Sc₄Al₂CN [No. 164]; hybrid DFT (HSE06); density of states within about 0.2 eV of the Fermi level: 0.344 states/eV per atom
Hf₄SiC₂P [No. 187]; HISS+SOC; density of states within about 0.2 eV of the Fermi level: 0.248 states/eV per atom
ZrAuZn [No. 107]; hybrid DFT (HSE06); density of states within about 0.2 eV of the Fermi level: 0.615 states/eV per atom; mean Fermi velocity: 4.898 10⁵ m/s
Sn₂CuIn [No. 123], cell parameters taken from Ag₂CuIn; SCAN; density of states within about 0.2 eV of the Fermi level: 0.349 states/eV per atom
Sr₂Fe₂OS₂F₂ [No. 139]; TM; density of states within about 0.2 eV of the Fermi level: 0.390 states/eV per atom; spin polarisation near the Fermi level: -16.99 %; largest spin moment on one atom: 3.331 μB [observed: ordered moment = 3.3 μB (for Fe, 12 K, neutron powder diffraction)]
LiSrZnF₆ [No. 149], +1.5% (0001) biaxial strain; DFT (PBEsol); density of states within about 0.2 eV of the Fermi level: 1.062 states/eV per atom; energy relative to the unstrained cell: 1.476 meV/atom; mean in-plane stress, positive in tension: 1.119 GPa
Hf2TaSe4Te2 [P3m1]; vdW-DF-cx; density of states within about 0.2 eV of the Fermi level: 0.377 states/eV per atom
epsilon-Cu3Sn [Pmmn], +4.5% shear strain between [010] and [100]; DFT (LDA); density of states within about 0.2 eV of the Fermi level: 0.265 states/eV per atom
orthorhombic VIr, ε_[010] = +2.4%, uniaxial; DFT (PBEsol); density of states within about 0.2 eV of the Fermi level: 0.722 states/eV per atom; mean Fermi velocity: 2.596 10⁵ m/s; energy relative to the unstrained cell: 6.092 meV/atom; uniaxial stress, positive in tension: 6.047 GPa
ordered Sn₀.₅Ge₀.₂₅Si₀.₂₅ [No. 25], ε_[010] = -2.25%, uniaxial; DFT (r2SCAN); density of states within about 0.2 eV of the Fermi level: 0.041 states/eV per atom; energy relative to the unstrained cell: 4.657 meV/atom; uniaxial stress, positive in tension: -2.296 GPa
Ge3Sn [C2/m]; optB86b-vdW; density of states within about 0.2 eV of the Fermi level: 0.044 states/eV per atom
CaGaP [P4/nmm]; DFT (PBEsol); density of states within about 0.2 eV of the Fermi level: 0.245 states/eV per atom; shear modulus (Hill average): 28.51 GPa; Young's modulus (Hill average): 70.89 GPa; elastic constant C11: 86.12 GPa; elastic constant C12: 42.31 GPa; elastic constant C13: 10.84 GPa